First-principles data

| compound | symmetry | system | theory | remark | result | observed |
|---|---|---|---|---|---|---|
| orthorhombic K2O2 (potassium peroxide) | Cmce, No. 64 | - | MS2 | - | cell length a 6.716 angstrom; b-axis length 6.987 angstrom; cell length c 6.453 angstrom | a = 6.736, b = 7.001, c = 6.479 Å (diffraction, on the paper's own axes) |
| rock-salt potassium hydride | - | - | r2SCANh | - | calculated band-gap energy 4.51 eV | - |
| wurtzite-derived Zn2PN3 | - | r2SCAN-optimized structure | G₀W₀@PBE | - | calculated band-gap energy 4.21 eV | band gap 3.7 eV (powder, diffuse reflectance) |
| Ni3B | Pnma | - | HSE06 hybrid DFT | - | formation energy -0.15 eV/atom | formation enthalpy -88.9 kJ/mol (orthorhombic, 298 K) |
| cyanospinel potassium tetracyanomercurate | - | - | r2SCANh | - | elastic tensor component C33 22.6 GPa; elastic tensor component C44 2.3 GPa; elastic tensor component C66 2.3 GPa | - |
| half-Heusler titanium nickel tin | F-43m, No. 216 | - | PET-OMat, Reuss's bound at 300 K, on a structure that the potential relaxed and DFT didn't | - | bulk elastic modulus 116 GPa | bulk modulus 124.9 GPa |
| triclinic Hg7InS6Cl5 | P-1, No. 2 | at the r2SCAN+rVV10 geometry | DD-r2SCANH with spin-orbit coupling | - | calculated band-gap energy 3.01 eV | Hg7InS6Cl5 (triclinic): band gap 2.54 eV |
| cubic Fe2CoGa | F-43m, No. 216 | - | BEEF-vdW | - | cell length a 5.777 angstrom | - |
| bcc rubidium | - | - | r2SCANh | - | average volume per atom 95.5 A^3/atom | volume 88.23 Å³/atom (77 K, diffraction) |
| NiWO4 | P2/c | on the r2SCAN+U structure | G₀W₀@r2SCAN | - | calculated band-gap energy 3.48 eV | band gap 2.97 eV (wolframite) |
| trigonal magnesium bismuthide | - | - | r2SCAN+rVV10, Reuss's bound at 300 K | - | bulk elastic modulus 39 GPa | bulk modulus 37 GPa (trigonal CaAl2Si2-type, 300 K, equation of state fit to powder XRD) |
| rhombohedral BiFeO3 | R3c | - | AM05 | - | cell length a 5.551 angstrom; cell length c 13.731 angstrom | a = 5.574, c = 13.856 Å (rhombohedral perovskite, powder, calcined at 840 C, multiphase sample, XRD Rietveld) |
| CsCl-type PdIn | - | - | HSE06+D3 | - | cell length a 3.213 angstrom | a = 3.246 Å (CsCl type) |
| rhombohedral CsGeCl3 | R3m | - | r2SCANh | - | calculated band-gap energy 3.01 eV | - |
| chromium germanium carbide MAX phase | P63/mmc, No. 194 | - | SCAN | - | average volume per atom 11.8 A^3/atom | - |
| Sn4As3 | R-3m | - | HSE06 hybrid DFT | the same as without the splitting, since it is a metal in HSE06 | NAC-corrected ω_max at Γ 175 cm^-1 | - |